Task: estimate the r²SCAN+U result for ZnMoF5 [C2/c].
Answer: volume 13.7 Å³/atom

Task: estimate the hybrid DFT (HSE06) result for KMgAlAs2 [P21/c].
Answer: total magnetic moment per atom 0.00 μB/atom

Task: estimate the r²SCAN+U result for Ni4(AsO4)(PO4)F2 [P21/c] (remark: the magnetic order is undecided).
Answer: total magnetic moment per atom 0.12 μB/atom

Task: estimate the hybrid DFT (HSE06) result for Si2TeS [P1, no. 1].
Answer: calculated E_g 1.06 eV

Task: estimate the r²SCAN+U result for Ta2V4O9 [R-3, no. 148].
Answer: maximum on-site magnetic moment 2.12 μB, magnetic polarization J 0.00 T and magnetic energy difference ΔE = E_other − E_FM (lowest-energy other order) -271.7 meV per magnetic atom

Task: estimate the DFT (r2SCAN) result for Cu6Cd3Sb4S12 [R3, no. 146] (temperature: 300).
Answer: lattice thermal conductivity along the c axis at 300 K (BTE, r2SCAN) 2.52 W/m·K

Task: estimate the DFT (r2SCAN) result for Cs3InV2O8 [P-3m1, no. 164].
Answer: density 4.81 g/cm³, energy relative to competing phases 8 meV/atom and E_coh 5.00 eV atom⁻¹

Q: What does hybrid DFT (HSE06) give for RbAsP2O7 [C2]?
A: The calculated E_g is 6.24 eV.

Q: What does r²SCAN+U+rVV10 give for NiAs2O6 [P-31m, no. 162]?
A: The volume is 9.7 Å³/atom.

Task: estimate the DFT (r2SCAN) result for Ba2C6F3 [P-3m1, no. 164].
Answer: lowest principal plasma energy 0.40 eV, E_p,mid/E_p,max of the three principal plasma energies 1, solar absorptance of a flat surface 50 %, visible light transmittance of a film 10 nm thick 95 %, negative of the ratio of the real to the imaginary part of the permittivity at 633 nm 0.00 and 633 nm reflectivity 62 %

Q: What does r²SCAN+rVV10 give for Sr3LaBi3 [R3c, no. 161]?
A: The total magnetic moment per atom is 0.00 μB/atom.

Q: What does DFT (r2SCAN) give for NaMnSe2 [R-3m, no. 166]?
A: The E_form is -1.01 eV atom⁻¹.

Q: What does r²SCAN+rVV10 give for Cd2ZnTe3 [P4_2/mmc, no. 131]?
A: The volume is 40.6 Å³/atom.

Q: What does r²SCAN's bands fitted to HSE06's (with spin-orbit coupling) give for PtSbAs [P2_13, no. 198] (temperature: 900, bands: hse06, carriers: holes, doping: 19)?
A: The energy gap E_g of the band structure used, at the HSE06+SOC level is 0.41 eV.

Q: What does DFT (r2SCAN) give for KBaNb2O5F [P4/mmm]?
A: The B_0 is 155 GPa.

Q: What does DFT (r2SCAN) give for Na4Ga3Si3O12Br [P-43n]?
A: The shear modulus of elasticity is 25 GPa and the E is 65 GPa.

Task: estimate the Meep, on r²SCAN result for TaWSi4 [P4/mmm, no. 123].
Answer: extinction ratio of the wire grid at 365 nm 60.1 dB and transmission of the wire grid at 365 nm 58 %

Q: What does derived from AMSET without the carriers' screening of phonons (r²SCAN's bands fitted to HSE06's, with spin-orbit coupling), and from the phonons' Boltzmann equation (r²SCAN) give for TlCuHfS3 [Pnma, no. 62]?
A: The ZT_max (n-type, T = 900 K, κ_ph scaled from 300 K) is 0.98.

Task: estimate the DFT (r2SCAN) result for body-centered cubic columbium.
Answer: B_0 176 GPa
Measurements on it find a bulk modulus of 170.3 GPa (bcc, polycrystal, 298 K).

Task: estimate the r²SCAN+U result for SrMoO4 (strontium molybdate(VI)) [P2_1/c, no. 14].
Answer: volume 15.6 Å³/atom
Experiment gives SrMoO4 (I41/a) a volume of 14.71 Å³/atom (diffraction).

Task: estimate the DFT (r2SCAN) result for Au7InGa3Rh3O14 [P6_3, no. 173].
Answer: shear modulus of elasticity 52 GPa and E 143 GPa

Q: What does DFT (r2SCAN) give for CdGe6Te7 [R3, no. 146]?
A: The B_0 is 29 GPa.

Task: estimate the rev-vdW-DF2 result for CaC2-type barium dicarbide.
Answer: E_form 0.00 eV atom⁻¹
Measurements on it find a formation enthalpy of -17.7 kcal/mol (298 K).

Q: What does DFT (r2SCAN) give for MnSi3C2N2 [P-4m2, no. 115]?
A: The density is 3.82 g/cm³, the energy relative to competing phases is 78 meV/atom and the E_coh is 5.88 eV atom⁻¹.